L21 Co<sub>2</sub>FeAl
functional: PBEsol
formation energy: -0.4 eV/atom
measured: Co2FeAl (alloy, Pm-3m): formation enthalpy -90 kJ/mol (298 K, high-temperature direct synthesis calorimetry)

D022 TiAl<sub>3</sub>
functional: HSE06
remark: doubtful: it includes the strain energy of another functional's geometry
formation energy: -0.4 eV/atom
measured: formation enthalpy -149.6 kJ/mol (from fcc Al and alpha-Ti)

Ta2SnMoS6Se2 (space group Pm), 1 + 1 superlattice
functional: r2SCAN+rVV10
formation energy: -0.8 eV/atom

LiNbFeSn (space group F-43m)
functional: PBEsol
formation energy: -0.3 eV/atom

Mg<sub>2</sub>CrMoN<sub>4</sub> (space group No. 164), periodic 2/2 multilayer
functional: LDA
remark: doubtful: it includes the strain energy of another functional's geometry
formation energy: -1.2 eV/atom

ThSi2-type YSi<sub>2</sub> (space group No. 141)
functional: LDA
remark: doubtful: it includes the strain energy of another functional's geometry
formation energy: -0.6 eV/atom

ordered W<sub>0.5</sub>Mo<sub>0.5</sub>Ru (space group No. 123)
functional: RPA@r2SCAN
formation energy: 0.1 eV/atom

Pd<sub>2</sub>CuNiIn<sub>4</sub>Bi<sub>2</sub> (space group No. 156), periodic 1/1 multilayer
functional: MACE-MPA-0 (machine-learned potential)
formation energy: -0.2 eV/atom

cubic CaGeO<sub>3</sub> perovskite (space group No. 221)
functional: PBEsol
formation energy: -2.3 eV/atom
measured: CaGeO3 (P-1): formation enthalpy -2.66 eV/atom (298 K, thermochemical tables)

ScAgCuIn (space group No. 216)
functional: r2SCAN
formation energy: -0.3 eV/atom

NaLiB<sub>2</sub>C<sub>2</sub> (space group No. 187), periodic 2/2 multilayer
functional: SevenNet-l3i5 (machine-learned potential)
formation energy: -0.2 eV/atom

hexagonal V<sub>2</sub>N
functional: PBEsol
formation energy: -1.1 eV/atom
measured: formation enthalpy -264.5 kJ/mol (298 K)